K6TaNbO16 (C2); DFT (LDA) (remark: doubtful); CBM effective mass: 3.03 m_e
strontium zirconium trioxide (SrZrO3) (Cmcm, no. 63); MACE-MPA-0 (machine-learned potential); average volume per atom: 14.4 A^3/atom; vs expt.: SrZrO3 (Pnma): volume 13.79 Å³/atom (diffraction)
PbGeTi2O6 (P4/mmm); DFT-PBEsol; ΔEf: -2.24 eV/atom
Ti2NbVSi4 (Pmmm, no. 47), (001) in-plane biaxial strain of +3%, no out-of-plane cell relaxation; DFT-PBE; density of states within about 0.2 eV of the Fermi energy: 0.633 states/eV per atom; elastic strain energy: 22.41 meV atom⁻¹; average of the two in-plane principal stresses (tension taken as positive): 7.738 GPa